First-principles data

Task: estimate the MACE-MPA-0 (machine-learned potential) result for Sr2TlIO6 [R3].
Answer: elastic constant C44 25.29 GPa, Poisson's ratio (Hill) 0.345, longitudinal wave speed c_L in a polycrystal 4.280 km s⁻¹, polycrystalline transverse sound velocity 2.082 km s⁻¹ and elastic-constant Debye temperature T_D 266.1 K

Q: What does HSE06 give for BaZrAs₂O₈ [No. 147]?
A: The atomic volume is 16.2 A^3/atom.

Q: What does PBEsol give for Co2Pd5Pt [I4/mmm]?
A: The net spin moment is 0.77 μ_B/atom.

Q: What does mBEEF give for LaScP₂ [No. 123]?
A: The theoretical band-gap energy is 0.00 eV.

Task: estimate the PET-OMAD-S (machine-learned potential) result for Mg₂Y₃Zn [No. 164] (remark: without LO-TO splitting).
Answer: maximum zone-center phonon frequency (no LO-TO splitting) 239 1/cm

Task: estimate the r2SCAN result for NaH₃N₃C₃O₃Cl [No. 160].
Answer: formation energy per atom -0.89 eV per atom

Task: estimate the rev-vdW-DF2 result for BaIrGa₂ [No. 166].
Answer: theoretical band-gap energy 0.00 eV

Q: What does PBEsol give for MgBe2Zn2Se5 [R3m]?
A: The frequency of the lowest Γ-point optical mode (negative values denote imaginary frequencies) is 33.18 1/cm, the ⟨ε_∞⟩ is 6.305, the mean κ_lat (T = 300 K) is 11.58 W m⁻¹ K⁻¹, the κ_L (⊥ c, 300 K) is 14.37 W m⁻¹ K⁻¹, the mean κ_lat of the monoisotopic crystal at T = 300 K is 12.44 W m⁻¹ K⁻¹ and the mean long-wavelength refractive index is 2.511.

Task: estimate the PET-OMAD-S (machine-learned potential) result for Pb₇Ge₉ [No. 156].
Answer: atomic volume 30.5 A^3/atom

Q: What does GAM give for PtTeClF [No. 2]?
A: The ⟨ε_∞⟩ is 7.660 and the mean long-wavelength refractive index is 2.768.

Q: What does PBEsol give for ordered Ge₀.₂₅Si₀.₇₅ [No. 115] (external pressure of 1 GPa)?
A: The atomic volume is 20.4 A^3/atom.

Experimentally, unstrained Mg2GeO4 (Fd-3m) has a highest zone-centre phonon of 777 cm⁻¹ (powder, Raman).
Q: What does vdW-DF2 give for spinel Mg₂GeO₄ (uniaxial [001] strain of +3%) (remark: without LO-TO splitting)?
A: The maximum zone-center phonon frequency (no LO-TO splitting) is 667 1/cm.

Q: What does PBEsol give for La₂Ti₄CoIr₃ [No. 38]?
A: The formation energy per atom is -0.62 eV per atom.

Task: estimate the r²SCAN+rVV10 result for AlGa₃GeO₈ [No. 8].
Answer: atomic volume 10.5 A^3/atom

Q: What does MS2 give for Cu₇Ge [No. 225]?
A: The density of states within about 0.2 eV of the Fermi energy is 0.271 states/eV per atom.

Task: estimate the MACE-MPA-0 (machine-learned potential) result for In₃AlAsSb₃ [No. 160] (remark: without LO-TO splitting).
Answer: maximum zone-center phonon frequency (no LO-TO splitting) 291 1/cm

Task: estimate the r2SCAN result for CoInSi [P21/m].
Answer: elastic-constant Debye temperature T_D 386.6 K

Task: estimate the N12-SX result for Na₂TlInBr₄ [No. 10] (uniaxial [100] strain of +1.5%).
Answer: theoretical band-gap energy 3.42 eV

Task: estimate the r2SCAN result for Sr₃In₄O₉ [No. 146].
Answer: formation energy per atom -2.26 eV per atom

Task: estimate the HSE06 result for Ba₂IrO₃ [No. 71] (remark: without LO-TO splitting).
Answer: maximum zone-center phonon frequency (no LO-TO splitting) 711 1/cm

Q: What does PET-OMAD-S (machine-learned potential) give for LiGeP [No. 160]?
A: The frequency of the lowest Γ-point optical mode (negative values denote imaginary frequencies) is 200.6 1/cm.

Task: estimate the PBEsol result for TaIr4Al5 [P4/mmm].
Answer: formation energy per atom -0.79 eV per atom

Task: estimate the PET-MAD-S 1.6 (machine-learned potential) result for Ba₂GaNbO₆ [No. 225].
Answer: polycrystalline shear modulus in the Voigt-Reuss-Hill approximation 95.90 GPa, isotropic Young's modulus in the Voigt–Reuss–Hill (VRH) scheme 239.8 GPa, elastic constant C11 255.8 GPa, elastic constant C12 112.5 GPa, elastic constant C44 116.6 GPa and Poisson's ratio (Hill) 0.251

Task: estimate the PBEsol result for GaScAl₃N₅ [No. 1] (remark: doubtful).
Answer: hole conductivity effective mass (directional harmonic mean) 2.253 m_0